First-principles data

DFT-PBEsol predicts that cubic perovskite barium zirconium oxide has a calculated widest band gap in the vicinity of the Fermi level of 3.167 eV and a calculated energy gap between occupied and unoccupied states of 3.167 eV. When it is measured, the band gap is 4.76 eV (cubic perovskite, UV-visible transmittance).
HSE03 gives a neutral copper-on-nickel antisite defect (CuNi) in tetragonal InCu₂Ni in P4/mmm (supercell of 32 atoms) a near-Fermi-level density of states (DOS, window half-width ≈ 0.4 eV) of 0.345 states/eV per atom.
r2SCAN0 predicts that a scandium substitutional on magnesium (ScMg) in magnesium metasilicate post-perovskite (sublattice concentration 1/6) has a calculated widest band gap in the vicinity of the Fermi level of 5.161 eV, a calculated energy gap between occupied and unoccupied states of 2.874 eV, a cell spin magnetic moment of 1 μ_B and a largest local spin magnetic moment μ_spin of 0.777 μ_B. Experiment gives undoped MgSiO3 (enstatite, Pbca) a band gap of 8.8 eV (300 K, normal-incidence specular reflectance).
DFT-PBEsol gives the (001) surface plane of monoclinic InCu₂Si in P2₁/m (12.5 Å thin film) an E_vac − EF of 3.9 eV.
HISS predicts that the (10-10) surface of Cu2Si in P-62m (21.9 Å film) (remark: doubtful: it includes the strain energy of another functional's geometry) has a γ_surf of 1.2 J m⁻².
DFT-HSE06 gives an antimony substitutional on lead (SbPb) in triclinic Pb₂Na₂S₃ in P1̄ (sublattice concentration 1/10) (remark: doubtful: it includes the strain energy of another functional's geometry) an energy of substitution of 1.6 eV.
DFT-PBEsol predicts that the (001) surface plane of monoclinic BeRbI₃ in C2/m (12.0 Å thin film) has a γ_surf of 0.0 J m⁻².
DFT-PBEsol predicts that the (110) surface plane of tetragonal Pt₅Rh in P4/mmm (3.9 Å thin film) has an E_vac − EF of 5.8 eV.
WC gives the (100) surface plane of tetragonal In₃MgSr in I4̄m2 (7.0 Å thin film) a calculated bandgap energy of 0.0 eV.
LDA+U gives a cadmium substitutional on copper (CdCu) in tetragonal ZnCu₂I₄ in I4̄2m (sublattice concentration 1/10) (remark: doubtful: the moment doesn't fit the electron count, so bands are partly filled on this k-mesh) a cell spin magnetic moment of 0.747 μ_B and a largest local spin magnetic moment μ_spin of 0.199 μ_B.
DFT-HSE06 gives the (110) surface plane of tetragonal Al₃Cu₂Ru in P4/mmm (12.8 Å thin film) a near-Fermi-level density of states (DOS, window half-width ≈ 0.2 eV) of 0.247 states/eV per atom.
DFT-PBEsol gives tetragonal Pd₁₁NiCo₂Sb₂ in I4/mmm a calculated bandgap energy of 0.0 eV.
DFT-PBEsol gives the (100) surface of CaBiS2Cl in C2/m (6.6 Å film) a calculated direct band gap of 1.302 eV.
DFT-r2SCAN predicts that O substituting for N (site 6 of 7) in Hf5ZrVN7 in R3m (4.76% O) has an a-axis lattice constant of 3.202 Å, a cell parameter along the c axis of 53.93 Å and a mean distance between the dopant and its 6 nearest neighbours of 2.362 Å.
DFT-r2SCAN predicts that a neutral gold vacancy (VAu) (11-fold site) in orthorhombic Cu₂AgAu₄ in Pbam (supercell of 28 atoms) has a near-Fermi-level density of states (DOS, window half-width ≈ 0.4 eV) of 0.277 states/eV per atom.
optPBE-vdW predicts that a germanium substitutional on vanadium (Ge_{V}) in cubic VCsCl₆ in F4̄3m (sublattice concentration 1/4) (remark: doubtful) has a cell spin magnetic moment of 0.499 μ_B and a largest local spin magnetic moment μ_spin of 0.049 μ_B.
DFT-PBEsol gives a neutral iridium vacancy (VIr) (next to 2 Co and 10 Ir) in orthorhombic CoIr₃ in Pmmm (supercell of 32 atoms) a near-Fermi-level density of states (DOS, window half-width ≈ 0.4 eV) of 1.172 states/eV per atom, a spin polarization near EF of -8.07 %, a cell spin magnetic moment of 11.11 μ_B and a largest local spin magnetic moment μ_spin of 1.445 μ_B.
DFT-PBEsol predicts that the (100) surface plane of orthorhombic Ag₅Se₂S in Imm2 (4.4 Å thin film) has an average distance from each atom to its closest neighbor of 2.489 Å, a height difference between the highest and lowest nuclei in the film of 3.134 Å and a minimum atomic pair distance r_min of 2.452 Å.
DFT-r2SCAN gives monoclinic Cr₃TiC₂N₂ in C2/m a calculated bandgap energy of 0.0 eV.
vdW-DF2 gives the (0001) surface plane of hexagonal SnPt₃ in P6₃/mmc (6.9 Å thin film) (remark: doubtful: it includes the strain energy of another functional's geometry) a γ_surf of 0.5 J m⁻².
DFT-HSE06 gives a neutral selenium vacancy (VSe) (site 2 of 2) in orthorhombic ZnBeSe₂ in Pmc2₁ (pure-element reservoirs, 32-atom supercell) a defect formation enthalpy ΔHf of 3.7 eV.
DFT-r2SCAN predicts that tetragonal AlGaNi₁₄ in P4/mmm has a near-Fermi-level density of states (DOS, window half-width ≈ 0.4 eV) of 0.965 states/eV per atom, a spin polarization near EF of -66.04 % and a largest local spin magnetic moment μ_spin of 0.899 μ_B.
DFT-r2SCAN gives the (010) surface plane of orthorhombic VTi₂Si₂Ge in Cmmm (12.8 Å thin film) an average distance from each atom to its closest neighbor of 2.558 Å, a height difference between the highest and lowest nuclei in the film of 11.19 Å and a minimum atomic pair distance r_min of 2.501 Å.
r2SCAN0 gives rhombohedral Mo₂S₃Se in R3m a calculated widest band gap in the vicinity of the Fermi level of 1.321 eV and a calculated energy gap between occupied and unoccupied states of 1.321 eV. In the lab, Mo2S3Se (alloy, P63/mmc) shows an optical gap of 1.79 eV (1 layer, photoluminescence).
DFT-PBEsol gives a neutral fluorine vacancy (VF) (site 2 of 6) in triclinic Ag₃SbF₁₂ in P1̄ (supercell of 32 atoms) an average nearest-neighbor outward relaxation at the defect site of -0.026 Å and a max. displacement of host atoms of 0.287 Å.
PET-OMat-S (machine-learned potential) gives tetragonal Ni₄CoV₄ in I4/mmm a V/N of 12 Å^3/atom.
mBJ gives orthorhombic HgAg₂SeI₂ in Cmc2₁ an electron effective mass m* of 0.36 m_e.
WC gives trigonal AlTa₂Ti₂C₃ in P3m1 a near-Fermi-level density of states (DOS, window half-width ≈ 0.4 eV) of 0.290 states/eV per atom.
DFT-r2SCAN predicts that the (100) surface plane of orthorhombic Sn₂MgSb₂ in Cmc2₁ (7.1 Å thin film) has a γ_surf of 0.4 J m⁻².
BEEF-vdW gives Co2CuAg4Al in P4mm a calculated bandgap energy of 0.0 eV.
DFT-HSE06 gives Si2CN4 in Aea2 an a-axis lattice constant of 7.362 Å, a cell length b of 5.485 Å and a cell parameter along the c axis of 4.858 Å. In experiments on it, a = 5.44, b = 13.58, c = 4.81 Å (powder, diffraction, on the paper's own axes).
r2SCAN+rVV10 gives neutral interstitial barium (Baᵢ) in orthorhombic NiBa₄ in Fdd2 (30-atom cell, Ni-rich growth conditions) (remark: doubtful: it includes the strain energy of another functional's geometry) a defect formation enthalpy ΔHf of 1.2 eV.